Simulation summary

r²SCAN predicts that pyrite-type ruthenium oxide has an atomic volume of 9.5 Å^3/atom. When RuO2 (P42/mnm) is measured, the volume is 10.45 Å³/atom (diffraction).
SCAN gives SnSiC2 (P63mc) (remark: doubtful: it includes the strain energy of another functional's geometry) a formation energy of 0.41 eV per atom.
GGA-PBE gives AlIn2SbAs2 (I-4m2) (-3% biaxial strain in the (001) plane) an a-axis lattice constant of 4.241 Å, a lattice parameter c of 19.08 Å, a ρ_calc of 5.112 g cm⁻³, a nearest-neighbor distance averaged over all atoms of 2.609 Å, a min. As–1NN distance of 2.513 Å and a first-shell As bond distance (max.) of 2.663 Å.
PET-OMat-S (machine-learned potential) gives V3Ga (Cmmm) an atomic volume of 13.9 Å^3/atom.
GGA-PBEsol predicts that SnGeSiCO8 (Imm2) has a ρ_calc of 4.224 g cm⁻³, a nearest-neighbor distance averaged over all atoms of 1.578 Å, an a-axis lattice constant of 5.968 Å, a b-axis length of 6.736 Å, a lattice parameter c of 7.030 Å and a mean distance d_avg of the 6 nearest atoms from the C site of 2.251 Å.
GGA-PBEsol gives Hf3TiN4 (Pm-3m) a formation energy of -1.95 eV per atom.
LDA gives Al2Sc (Fd-3m) (on the lattice of YAl2) a DOS within ~0.2 eV of E_F of 0.628 states/eV per atom, a Voigt–Reuss–Hill shear modulus of 54.55 GPa, a polycrystalline Young's modulus (Hill) of 125.0 GPa, an elastic stiffness c11 of 140.8 GPa, an elastic stiffness c12 of 17.72 GPa and an elastic stiffness c44 of 50.33 GPa.
optB88-vdW gives In2PAs (P-4m2) a computed E_g of 0.00 eV.